Compound	Symmetry	System	Functional	Remark	Result	experimental value
orthorhombic In2AlN3	Immm	fixed Sc2AlN3 cell	PBEsol	-	calculated band gap 1.60 eV	-
monoclinic Co2Au2In3Al3	Pm	-	LDA	-	mean atomic volume 16.9 Å3/atom	-
monoclinic AlCl3 (aluminum chloride)	C2/m	(001) plane strained biaxially by +1.5%, remaining dimensions unchanged	HSE06	-	calculated band gap 6.59 eV	-
t-zirconia	-	(001) plane strained biaxially by -3.6%, remaining dimensions unchanged	rigid-ion Morse (force field)	doubtful; without LO-TO splitting	highest Γ-point phonon frequency 831 cm-1	unstrained ZrO2 (tetragonal, P42/nmc): highest zone-centre phonon = 648 cm⁻¹ (powder, Raman spectroscopy)
rutile (titanium dioxide)	-	-1% [100] uniaxial strain	PBEsol	-	low-frequency dielectric constant 402.5	unstrained TiO2 (rutile, P42/mnm): static permittivity = 90 (microwave substrate)
orthorhombic ordered Ge0.5Si0.5O2	Cmmm	-	PBE	-	electron band mass 0.34 m0	-
8H-ZnS	P63mc	+2% biaxial strain in the (0001) plane, other dimensions held	GLLB-SC	-	electron band mass 0.20 m0	unstrained ZnS (phase not stated): electron mass = 0.28 m_e (300 K)
SrCuNiAs2	I-4m2	-	PBEsol	-	unit cell dimension a 4.134 Å; c lattice constant 10.33 Å; mass density 6.771 g/cm3; ⟨dNN⟩ 2.566 Å; distance from nickel to the closest atom in its first coordination shell 2.402 Å; maximum first-shell bond length around nickel 2.402 Å	-
zinc-blende CdTe	F-43m	-	LDA	-	directionally averaged hole effective mass (harmonic mean) 0.123 m0	hole mass = 0.66 m_e (zincblende)
HfAlC2	P4/mmm	-	PET-OMAD-S (machine-learned potential)	without LO-TO splitting	highest Γ-point phonon frequency 687 cm-1	-
antiperovskite Ca3SnO	-	-	MACE-MPA-0 (machine-learned potential)	-	mean atomic volume 23.1 Å3/atom	volume = 22.59 Å³/atom (diffraction)
CaCu5-type lanthanum pentanickel	-	-1.5% (11-20) biaxial strain	PBEsol	-	spin polarisation of the electronic states near the Fermi level -15.96 %; largest on-site spin moment 0.269 μ_B; strain energy per atom 5.248 meV/atom; mean in-plane normal stress in the tension-positive convention -3.813 GPa	-
hexagonal HfN (hafnium nitride)	P6_3/mmc	-1% (0001) biaxial strain	PBEsol	-	unit cell dimension a 3.099 Å; c lattice constant 5.427 Å; mass density 14.16 g/cm3; ⟨dNN⟩ 2.246 Å; distance from hafnium to the closest atom in its first coordination shell 2.246 Å; maximum first-shell bond length around hafnium 2.246 Å	unstrained HfN (Fm-3m): density = 13.8 g/cm³
Ni2HgSi	P4/mmm	at 16 GPa	PET-OMat-S (machine-learned potential)	-	mean atomic volume 12.3 Å3/atom	-
AlSb (aluminum antimonide)	-	fixed GaSb cell	PBEsol	-	Poisson's ratio (Voigt–Reuss–Hill average) 0.288; longitudinal sound speed in the polycrystalline material 4.759 km s⁻¹; S-wave velocity of the polycrystalline material 2.595 km s⁻¹; θD from elastic constants 282.0 K	unstrained AlSb (F-43m): Poisson's ratio = 0.268 (isotropic average of measured elastic constants), longitudinal speed of sound = 4.91 km/s, transverse speed of sound = 2.84 km/s; unstrained AlSb (zincblende, F-43m): Debye temperature = 292 K (300 K)
In3PAs2	I-4m2	-	HSE06	-	calculated band gap 0.74 eV	In3PAs2 (alloy, F-43m): band gap = 0.7 eV (0 K, transmission edge and photoluminescence)
Zr3N2	R-3c	+2.4% shear strain between [0001] and [1-100]	PBE	-	⟨dNN⟩ 2.258 Å; distance from zirconium to the closest atom in its first coordination shell 2.251 Å; maximum first-shell bond length around zirconium 2.331 Å	-
FePd	R-3m	spins ferromagnetic	PBEsol	-	calculated band gap 0.00 eV	-
WHfS2Se2	P3m1	on the lattice of WMoS2Se2	r²SCAN+D3(BJ)	-	density of states N(E) averaged over approximately EF ± 0.2 eV 0.201 states/eV per atom	-
SrCu2N2	P2/m	-	r²SCAN+D3(BJ)	-	density of states N(E) averaged over approximately EF ± 0.2 eV 0.629 states/eV per atom	-
trigonal ordered ZnSe0.5Te0.5	P3m1	-	PBE	-	formation energy per atom -0.55 eV/atom	-
monoclinic PtCu5	C2/m	+1% [001] uniaxial strain	WC	-	density of states N(E) averaged over approximately EF ± 0.2 eV 0.307 states/eV per atom; strain energy per atom 0.562 meV/atom; stress along the uniaxial loading direction (positive for tension) 1.329 GPa	-
In2ScAlN4	I-42m	-	PET-MAD-S 1.6 (machine-learned potential)	-	lowest zone-center optical phonon frequency (negative if imaginary) 144.4 cm-1	-
Ag2S	Cmcm	-1% biaxial strain in the (001) plane	RPBE	-	strain energy per atom 0.735 meV/atom; mean in-plane normal stress in the tension-positive convention -0.721 GPa	-
trigonal ordered Cd0.5Zn0.5O	P3m1	(0001) plane strained biaxially by -1.5%, remaining dimensions unchanged	r2SCAN	-	strain energy per atom 5.078 meV/atom; mean in-plane normal stress in the tension-positive convention -3.824 GPa	-
rhombohedral BiSbSe3	R3m	P = 8 GPa	r²SCAN+D3(BJ)	-	density of states N(E) averaged over approximately EF ± 0.2 eV 0.113 states/eV per atom	-
NiCl2 (nickel chloride)	-	2D form	revPBE	-	formation energy per atom -0.69 eV/atom	-
orthorhombic RbFeTiO4	Imm2	-	r2SCAN	-	net magnetization 0.00 μ_B/atom	-
Nb2O5	Pbam	-	PBEsol	-	mean atomic volume 17.3 Å3/atom	Nb2O5 (C2/c): volume = 11.91 Å³/atom (diffraction)
RuCoNi	P3m1	+3% biaxial strain in the (0001) plane, other dimensions held	PET-OMat-S (machine-learned potential)	-	strain energy per atom 33.09 meV/atom; mean in-plane normal stress in the tension-positive convention 13.75 GPa	-
Ta3VS10	Pmm2	at 1 GPa	optB88-vdW	-	mean atomic volume 21.8 Å3/atom	-
hexagonal gallium telluride	P6_3/mmc	-	rev-vdW-DF2	-	mass density 5.319 g/cm3; ⟨dNN⟩ 2.572 Å; unit cell dimension a 4.104 Å; c lattice constant 16.89 Å; mean bond length between the Te site and its 3 nearest neighbours 2.694 Å	a = 4.06, c = 16.96 Å (GaS type); GaTe (monoclinic, C2/m): density = 5.44 g/cm³